Calculated properties

crystal, space group, case, theory, remark, result, lab value
MgOF, C2/m, -, r2SCAN, without LO-TO splitting, highest-frequency Γ mode without LO–TO splitting 996 cm^-1, -
As₄Se₃Te₃, Cm, -, HLE17, -, theoretical direct band gap 0.689 eV, -
Sc6CuAuIn4, I4/mmm, -1.5% biaxial strain in the (001) plane, HSE06, -, volume per atom 20.9 Å3/atom, -
LaPtAuIn, R3m, -, AM05, -, DOS within ~0.2 eV of EF 0.546 states/eV per atom; Fermi-surface average of vF 6.016 10⁵ m/s, -
LaInTe, P4/nmm, -, HISS, -, volume per atom 31.1 Å3/atom, -
BaSrPI, R3m, -, PBEsol, -, highest Gamma-point phonon wavenumber of the calculated cell 224.1 cm^-1, -
NaPtPS₄, I4/mcm, -, r2SCAN+D3(BJ)-ATM, -, theoretical band gap 1.67 eV, -
Pd₃Sn, R3̄m, -, HISS, -, volume per atom 15.9 Å3/atom, Pd3Sn (Pm-3m): volume = 15.71 Å³/atom (diffraction)
Mo₂AlSb₃, P4̄m2, lattice fixed to that of Nb₂AlSb₃, r2SCAN, -, "DOS within ~0.2 eV of EF 0.792 states/eV per atom; ħω_p (directional average) 2.740 eV; ħω_p,ab 2.950 eV; ωp ∥ c 2.262 eV; ρ × λ (directional average) 20.05 10⁻¹⁶ Ω m²; bulk resistivity × MFP, basal plane 16.55 10⁻¹⁶ Ω m²", -
SnGeSSe₃, P3m1, -, rVV10, -, Hill-averaged shear modulus GH 15.47 GPa; Hill Young's modulus EH 40.56 GPa; C11 96.02 GPa; C12 34.73 GPa; C13 22.90 GPa; C33 30.11 GPa, -
Ta2PdAuAl2, C2/m, -, mBEEF, -, DOS within ~0.2 eV of EF 0.531 states/eV per atom, -
AuCu₂SbS₄, I4̄2m, +1% uniaxial deformation along [001], r2SCAN, doubtful: the cell may not be fully relaxed; without LO-TO splitting, highest-frequency Γ mode without LO–TO splitting 319 cm^-1, -